First-principles data

- C10H7F2N3O (P-1), at 2 GPa: r2SCAN+rVV10 cell volume per atom 8.8 Å³/atom [observed: C10H7F2N3O (P-1) at ambient pressure: volume 10.66 Å³/atom (294 K, diffraction)]
- Cl2 O3 S2 Sn1 (P3$_{1}$21): rev-vdW-DF2 formation energy from the elements -0.88 eV per atom
- Nb2O5 (Pbam): PBEsol hole effective mass (harmonic mean over directions) 4.655 mₑ
- Cu2 Ge3 Rh1 Sc3 (Amm2): PBEsol DOS near E$_{F}$ (about ±0.2 eV) 0.539 states/eV per atom